Calculated properties

| crystal | symmetry | method | result | observed |
|---|---|---|---|---|
| C8H14N2O2 | P-1 | r2SCAN+rVV10 shifted to the HSE06 gap | refractive index at long wavelengths 1.69; electronic permittivity 2.85; refractive index at 589 nm 1.72; birefringence at long wavelengths 0.312; birefringence at 589 nm 0.365; Abbe number 25 | - |
| CaHO4P | P1 | r2SCAN shifted to the HSE06 gap | refractive index at long wavelengths 1.62; electronic permittivity 2.63; refractive index at 589 nm 1.63; birefringence at long wavelengths 0.027; birefringence at 589 nm 0.027; Abbe number 80 | CaHO4P (monetite, P-1): refractive index 1.614 (at 589 nm, single listed index) |
| C8H36N4O16P4 | P-1 | r2SCAN+rVV10 shifted to the HSE06 gap | refractive index at long wavelengths 1.56; electronic permittivity 2.43; refractive index at 589 nm 1.57; birefringence at long wavelengths 0.044; birefringence at 589 nm 0.045; Abbe number 75 | - |
| Ag4CaCl6 | Cm | r2SCAN+rVV10 shifted to the HSE06 gap | refractive index at long wavelengths 1.94; electronic permittivity 3.76; refractive index at 589 nm 1.99; birefringence at long wavelengths 0.053; birefringence at 589 nm 0.062; Abbe number 28 | - |
| C26H34I2N6Ni | P-1 | r2SCAN+rVV10 shifted to the HSE06 gap | refractive index at long wavelengths 1.76; electronic permittivity 3.10; refractive index at 589 nm 1.80; birefringence at long wavelengths 0.184; birefringence at 589 nm 0.205; Abbe number 25 | - |
| BaLi2O7P2 | C2/c | r2SCAN shifted to the HSE06 gap | refractive index at long wavelengths 1.62; electronic permittivity 2.63; refractive index at 589 nm 1.63; birefringence at long wavelengths 0.017; birefringence at 589 nm 0.018; Abbe number 78 | - |
| AlBaO5Ta | C2/c | r2SCAN shifted to the HSE06 gap | refractive index at long wavelengths 1.91; electronic permittivity 3.63; refractive index at 589 nm 1.94; birefringence at long wavelengths 0.032; birefringence at 589 nm 0.035; Abbe number 37 | - |
| herzenbergite (SSn) | - | r2SCAN+rVV10 shifted to the HSE06 gap | refractive index at long wavelengths 3.52; electronic permittivity 12.4; refractive index at 589 nm 4.35; birefringence at long wavelengths 0.072; birefringence at 589 nm 0.536; onset of direct absorption at 1 per μm 1.42 eV | electronic permittivity 14 (single crystal, along c, 300 K, oscillator fit to polarised far-infrared reflectivity); SSn (Pnma): refractive index 3.6 (single crystal, doped, infrared reflectivity) |
| Br6KLiW | P-31c | r2SCAN+U+rVV10 shifted to the HSE06 gap | refractive index at long wavelengths 2.01; electronic permittivity 4.03; refractive index at 589 nm 2.11; birefringence at long wavelengths 0.037; birefringence at 589 nm 0.092; onset of direct absorption at 1 per μm 1.30 eV | - |
| Cl6K3Mo | P21/c | r2SCAN+U+rVV10 shifted to the HSE06 gap | refractive index at long wavelengths 1.77; electronic permittivity 3.13; refractive index at 589 nm 1.81; birefringence at long wavelengths 0.010; birefringence at 589 nm 0.012; Abbe number 27 | refractive index 1.702 (greatest principal value, N'g) |
| Br7Cs3Pu | Cm | r2SCAN+rVV10 shifted to the HSE06 gap | refractive index at long wavelengths 1.81; electronic permittivity 3.29; refractive index at 589 nm 1.98; birefringence at long wavelengths 0.051; birefringence at 589 nm 0.179; onset of direct absorption at 1 per μm 1.81 eV | - |
| HeO2Si | R-3c | r2SCAN shifted to the HSE06 gap | refractive index at long wavelengths 1.43; electronic permittivity 2.05; refractive index at 589 nm 1.44; birefringence at long wavelengths 0.001; birefringence at 589 nm 0.001; Abbe number 96 | - |
| Fr2TlAlH6 | Fm-3m | r2SCAN shifted to the HSE06 gap with spin–orbit coupling | refractive index at long wavelengths 2.35; electronic permittivity 5.50; refractive index at 589 nm 2.86; onset of direct absorption at 1 per μm 2.11 eV; calculated onset above band gap 0.48 eV; onset of direct absorption at 10 per μm 2.34 eV | - |
| Ac3Be2CrO8 | P-3m1 | r2SCAN+U shifted to the HSE06 gap | refractive index at long wavelengths 2.00; electronic permittivity 4.01; refractive index at 589 nm 2.03; birefringence at long wavelengths 0.046; birefringence at 589 nm 0.048; Abbe number 48 | - |
| C4H5N3S | P-1 | r2SCAN+rVV10 shifted to the HSE06 gap | refractive index at long wavelengths 1.80; electronic permittivity 3.24; refractive index at 589 nm 1.84; birefringence at long wavelengths 0.490; birefringence at 589 nm 0.542; Abbe number 27 | - |
| CdDyFrSe3 | Cmcm | r2SCAN+rVV10 shifted to the HSE06 gap | refractive index at long wavelengths 2.33; electronic permittivity 5.42; refractive index at 589 nm 2.47; birefringence at long wavelengths 0.119; birefringence at 589 nm 0.156; Abbe number 11 | - |
| MgCdGe2As4 | I-4 | r2SCAN+rVV10 shifted to the HSE06 gap | refractive index at long wavelengths 3.33; electronic permittivity 11.1; refractive index at 589 nm 4.35; birefringence at long wavelengths 0.044; birefringence at 589 nm 0.293; onset of direct absorption at 1 per μm 1.30 eV | - |
| Rb2TcClF5 | I4mm | r2SCAN shifted to the HSE06 gap | refractive index at long wavelengths 1.57; electronic permittivity 2.45; refractive index at 589 nm 1.58; birefringence at long wavelengths 0.069; birefringence at 589 nm 0.077; Abbe number 48 | - |
| BrFr2I | R-3m | r2SCAN shifted to the HSE06 gap with spin–orbit coupling | refractive index at long wavelengths 1.70; electronic permittivity 2.88; refractive index at 589 nm 1.73; birefringence at long wavelengths 0.004; birefringence at 589 nm 0.004; Abbe number 28 | - |
| Cl6Fr2LuNa | Fm-3m | r2SCAN+rVV10 shifted to the HSE06 gap | refractive index at long wavelengths 1.72; electronic permittivity 2.96; refractive index at 589 nm 1.74; Abbe number 46; onset of direct absorption at 1 per μm 6.81 eV; calculated onset above band gap 0.08 eV | - |
| NaTlCaBr4 | Imma | r2SCAN+rVV10 shifted to the HSE06 gap | refractive index at long wavelengths 1.84; electronic permittivity 3.40; refractive index at 589 nm 1.90; birefringence at long wavelengths 0.016; birefringence at 589 nm 0.019; Abbe number 23 | - |
| RbCdMnBr5 | C2/c | r2SCAN+U+rVV10 shifted to the HSE06 gap | refractive index at long wavelengths 1.83; electronic permittivity 3.34; refractive index at 589 nm 1.87; birefringence at long wavelengths 0.044; birefringence at 589 nm 0.051; Abbe number 24 | - |
| Tl2RuCl4F2 | C2/m | r2SCAN+rVV10 shifted to the HSE06 gap | refractive index at long wavelengths 2.15; electronic permittivity 4.63; refractive index at 589 nm 2.12; birefringence at long wavelengths 0.199; birefringence at 589 nm 0.188; onset of direct absorption at 1 per μm 1.93 eV | - |
| ClK3OS3W | Pca21 | r2SCAN+rVV10 shifted to the HSE06 gap | refractive index at long wavelengths 1.97; electronic permittivity 3.90; refractive index at 589 nm 2.07; birefringence at long wavelengths 0.054; birefringence at 589 nm 0.076; Abbe number 12 | - |